Simulation summary

compound; space group; system; experiment; functional; computed band gap [eV]
NiAuIn4; P4/mmm; (101) surface, 7.3 Å film; -; HSE; 0.0
(010)-oriented orthorhombic RuCrP2 surface; Pmc2_1; 12.2 Å thick film; -; HSE; 0.0
Au; Im-3m; (311) surface, 3.4 Å film; bulk Au (Fm-3m): band gap 0 eV (a metal, no gap); HISS; 0.0
(010)-oriented monoclinic InAl2NAs2 surface; Cm; 3.7 Å thick film; -; MS-PBEl; 1.9
YScIrZn; -; (110) film, about 10 Å thick, with Zr for the outermost Sc; -; HSE; 0.0
tetragonal TaIrNiZn; I-4m2; -; -; PBEsol+DMFT; 0.0
(11-20)-oriented rhombohedral Y2PtTe surface; R-3m; 4.1 Å thick film; -; GGA-PBEsol; 0.0
tetragonal La5Zn4Al; P4/mmm; -; -; HSE; 0.0
(10-11)-oriented rhombohedral Ir3Cu2 surface; R-3m; 6.9 Å thick film; -; HSE; 0.0
trigonal Fr2KCl3; P-3m1; -; -; r²SCAN; 4.9
Ca2HFBrCl; I212121; -; -; PBE0; 6.3
(110)-oriented cubic ScAgZn2 surface; F-43m; 11.3 Å thick film; -; r2SCAN+SOC; 0.0
(11-20)-oriented rhombohedral ScHfN2 surface; R-3m; 4.8 Å thick film; -; HSE; 0.0
zinc-blende BePo; F-43m; (110) surface, 8.2 Å film; -; HSE; 2.1
monoclinic In3Al2Ga2P2As5; Cm; -; -; HSE; 1.4
monoclinic ordered Cs0.5K0.5NaSe; P2_1/m; -; -; HSE; 2.9